Computed values

Compound & Symmetry & System & measured & Method & Remark & Result \\
\hline
Ga2Al4P3Sb3 & P-4m2 & P-4m2 order with 44% unlike pairs & - & AM05 & - & heat of formation -0.23 eV atom⁻¹ \\
BaPdMnGa & R3m & - & - & r2SCAN meta-GGA & - & crystallographic density D$_x$ 6.117 g cm⁻³; avg. NN distance r$_{NN}$ 2.756 Å; length of lattice vector a 4.483 Å; cell parameter along the c axis 17.23 Å; average of the 6 shortest interatomic distances from the Mn site 2.658 Å \\
MgO$_6$Sc$_2$Sn & #146 & - & - & DFT-LDA & - & volume per atom 11.3 A^3/atom \\
S$_4$SeTi & #10 & biaxially strained by -2.4% in the (100) plane & - & rev-vdW-DF2 & - & median optical transition energy 2.069 eV; strain energy 12.42 meV/atom; avg. in-plane stress (+ = tension) -4.114 GPa \\
Ti5Co6Cu & Immm & +3% uniaxial strain along [001] & - & r2SCAN meta-GGA & - & maximum first-shell Ti–neighbour separation r$_{max}$ 2.992 Å; mean lateral strain ε$_{lat}$ -1.208 % \\
Co$_2$Cu$_4$Pt & #44 & - & - & SevenNet-l3i5 (machine-learned potential) & - & lowest zone-center optical phonon frequency (negative if imaginary) 51.52 cm-1 \\
CoGe$_3$La & #107 & biaxially strained by +2% in the (001) plane & unstrained CoGe3La (I4mm): volume 18.67 Å³/atom (diffraction) & PET-OMat-S (machine-learned potential) & - & volume per atom 19.5 A^3/atom \\
CoF$_6$Sn & #87 & alternating spin-up and spin-down (101) planes & - & vdW-DF-cx & doubtful: it includes the strain energy of another functional's geometry & ΔE vs. the FM-initialized calculation -492.6 meV per Co atom \\
NdRh6Ge4 & P-6m2 & - & - & r2SCAN meta-GGA & 4f levels left out & calculated band gap 0.00 eV \\
Ge$_5$S$_3$Te$_2$ & #71 & - & - & PET-MAD-S 1.6 (machine-learned potential) & - & lowest zone-center optical phonon frequency (negative if imaginary) -157.0 cm-1 \\
CuLa$_4$PdZn$_2$ & #187 & - & - & r2SCAN+D3(BJ) & - & lowest zone-center optical phonon frequency (negative if imaginary) 30.32 cm-1 \\
Be$_2$S$_7$Zn$_5$ & #160 & biaxially strained by +2% in the (0001) plane & - & DFT (PBEsol) & - & volume per atom 18.3 A^3/atom \\
HfFeH & Pmma & - & - & r2SCAN meta-GGA & - & magnetic moment per atom 0.33 μB per atom \\
Cr$_2$NiO$_6$Sn & #146 & biaxially strained by -0.75% in the (11-20) plane & - & rigid-ion Morse (force field) & - & volume per atom 10.4 A^3/atom \\
P$_4$Ta$_3$ & #71 & - & - & r2SCAN meta-GGA & - & heat of formation -0.68 eV atom⁻¹ \\
Ag$_2$Sb$_4$Sr$_3$Zn$_2$ & #164 & - & - & PET-OMAD-S (machine-learned potential) & - & elastic modulus C$_{44}$ 19.81 GPa; polycrystalline Poisson's ratio ν (Hill average) 0.275; longitudinal sound velocity v$_l$ (polycrystalline) 3.595 km/s; transverse sound velocity v$_t$ of the polycrystalline aggregate 2.004 km/s; θ$_D$ from the mean sound velocity 221.1 K \\
Co$_4$Pt & #87 & 120° magnetic spiral & - & DFT-LDA & doubtful & total energy relative to the calculation initialised with parallel magnetic moments 108.0 meV per Co atom \\
CdMg$_7$S$_6$Se$_2$ & #156 & - & - & DFT (PBEsol) & - & calculated smallest valence-to-conduction band gap at the same k-point 2.260 eV \\
Mn$_4$TiV$_3$ & #69 & - & - & DFT (PBEsol) & - & D(E) averaged from about 0.4 eV below to about 0.4 eV above E$_F$ 0.588 states/eV per atom; DOS spin polarization near E$_F$ -9.38 %; max. atomic spin moment m$_s$ 0.232 μB; relative energy E$_{rel}$ (reference: Pmmm ordering) 2.234 meV/atom \\
W2NiPt & P4/mmm & - & - & MACE-MPA-0 (machine-learned potential) & - & volume per atom 14.5 A^3/atom \\
CuScSe$_2$ & #156 & - & - & DFT-LDA & - & hole effective mass m$_h$* harmonically averaged over directions 0.272 m_0 \\
Co$_4$MoNi$_2$W & #65 & biaxially strained by -2.4% in the (010) plane & - & HSE12+SOC & - & calculated band gap 0.00 eV \\
orthorhombic inverse perovskite Ca$_3$OSi & #62 & -2.25% [100] uniaxial strain, lateral dimensions fixed & unstrained Ca3OSi (Pnma): band gap 0.87 eV (powder, diffuse reflectance) & HSE06 hybrid DFT & - & calculated smallest valence-to-conduction band gap at the same k-point 0.567 eV; strain energy 4.833 meV/atom; σ (uniaxial, tension positive) -3.239 GPa \\
IrPtAg2Al4 & P4mm & +3% uniaxial strain along [100], other dimensions held & - & r2SCAN+SOC & - & D(E) averaged from about 0.2 eV below to about 0.2 eV above E$_F$ 0.300 states/eV per atom; strain energy 8.037 meV/atom; σ (uniaxial, tension positive) 5.098 GPa \\